Simulation summary

1. In2AlPSb2 (I-4m2), on the lattice of In2AlAsSb2: PBEsol (remark: doubtful: the gap is so narrow that the bands may be crossed or inverted) computed band gap 0.05 eV
2. SnHfPb2O6 (Amm2): LAK computed band gap 3.05 eV
3. Zn4Ni (Im-3m): WC computed band gap 0.00 eV
4. GeSiN2O (Cc), uniaxially strained by +2% along [010]: PBEsol computed band gap 3.75 eV
5. fluorite CdF2 (Fm-3m), +1% biaxial strain in the (111) plane: PBE0@PBE computed band gap 5.70 eV [measured: unstrained CdF2 (cubic fluorite, Fm-3m): band gap 8.0 eV]
6. FePtNi2 (P-6m2): LAK computed band gap 0.00 eV
7. ZnMgO2 (Pmn2_1): LDA computed band gap 1.83 eV [measured: Mg0.5Zn0.5O (alloy): band gap 4.5 eV (film)]
8. NbVO5 (Cm), +0.8% biaxial strain in the (001) plane: HSEsol computed band gap 2.98 eV
9. matlockite (PbFCl) (P4/nmm): r2SCAN computed band gap 3.92 eV [measured: band gap 5.2 eV (single crystal, reflection spectroscopy)]
10. Ga2MgGeN4 (I-4): PBEsol+D3(BJ) computed band gap 1.96 eV
11. corundum-type gallium(III) oxide: HSE06+D3(BJ) computed band gap 4.57 eV [measured: band gap 5.1 eV (α, corundum)]
12. TaAlCa2O6 (P4/mmm): r²SCAN+rVV10 computed band gap 2.12 eV
13. MoW3S6Se2 (Imm2): r²SCAN+rVV10 computed band gap 0.90 eV
14. HfSiN2O (Cm), lattice parameters set to GeSiN2O values: PBEsol computed band gap 3.22 eV
15. Sn2La3Ca3 (Pmmm), -1.5% equibiaxial strain in (001): optB88-vdW computed band gap 0.00 eV
16. SnPbAg2Se4 (I-4), under +1.12% shear between [110] and [001]: HSE06@PBE computed band gap 1.11 eV